First-principles data

* LuY3Mg2 in P4/mmm: PBEsol volume 27.5 Å³ per atom
* CdSrBaAs2 in Cmc21, (001) in-plane biaxial strain of -3%: HSE06 volume 29.8 Å³ per atom
* NaClF2 in P63/mmc: r2SCAN volume 16.8 Å³ per atom
* CdC2N2Se2 in C2/c: r2SCAN volume 20.9 Å³ per atom
* HfTiCu in I4mm, +1.5% uniaxial strain along [100]: PET-OMat-S (machine-learned potential) volume 17.2 Å³ per atom
* alpha-MgSO4: r2SCAN volume 10.9 Å³ per atom [experimental value: volume 11.03 Å³/atom (300 K, diffraction)]
* CdLiCsF6 in P312: MS0 volume 18.3 Å³ per atom
* CuTiBa2N in P4/mmm: MACE-MPA-0 (machine-learned potential) volume 27.7 Å³ per atom
* AgFr2AsCl6 in Fm-3m, (001) in-plane biaxial strain of -1.2%: PET-MAD-S 1.6+D3(BJ) (machine-learned potential) volume 27.4 Å³ per atom
* Sb2Se2Te in R-3m: PET-OMat-S+D3(BJ) (machine-learned potential) volume 28.2 Å³ per atom [experimental value: Sb2Se2Te (R3m): volume 28.79 Å³/atom (diffraction)]
* TaAlPb2O6 in R-3: PBEsol volume 12.0 Å³ per atom
* Ta4Ti2CN5 in P3m1: HSE06 volume 10.5 Å³ per atom